First-principles data

Formula & Space group & System & Functional & Volume [Å³/atom] & lab value \\
\hline
Pb1 S1 Se2 Zn2 & P$\bar{3}$m1 & - & PET-OMat-S (machine-learned potential) & 22 & - \\
C3 Ta1 V1 W1 & Imm2 & - & MACE-MPA-0 (machine-learned potential) & 10 & - \\
Mo1 S1 Te1 & R3m & - & PBE+D3(BJ) & 20 & - \\
Ge1 Pt6 Si1 Sn1 & P$\bar{6}$ & - & DFT (PBE) & 16 & - \\
Al1 K1 O6 Zr2 & Amm2 & - & SevenNet-l3i5+D3(BJ) (machine-learned potential) & 18 & - \\
2H-WSe$_{2}$ & - & at 6 GPa & optB86b-vdW & 19 & WSe2 (P63/mmc) at ambient pressure: volume = 20.26 Å³/atom (diffraction) \\
Ga2 N1 P1 & Pm & - & DFT (r2SCAN) & 16 & - \\
LiTl3Ga3Bi & P4mm & - & SevenNet-0 (machine-learned potential) & 25 & - \\